PBE predicts that CaMg4Y (P-6m2) (-0.8% biaxial strain in the (0001) plane) has a density of electronic states g(E) within roughly 0.4 eV on either side of the Fermi level of 0.826 states/eV per atom.
SevenNet-l3i5 (machine-learned potential) predicts that cubic CsO4Cl (F-43m) (+3.6% biaxial strain in the (111) plane) has a mean atomic volume of 23 Å³ per atom. In experiments on unstrained CsO4Cl (F-43m), the volume is 21.01 Å³/atom (diffraction).
PET-MAD-S 1.6 (machine-learned potential) predicts that ordered Ga0.5Al0.5N (P3m1) (+2% uniaxial strain along [11-20], other dimensions held) has an E(ε) − E(0) of 5.023 meV per atom and a uniaxial stress (+ tensile, − compressive) of 7.166 GPa.
PBE predicts that α-MgH2 (P42/mnm) (remark: without LO-TO splitting) has a highest optical phonon frequency at Γ of 1476 1/cm.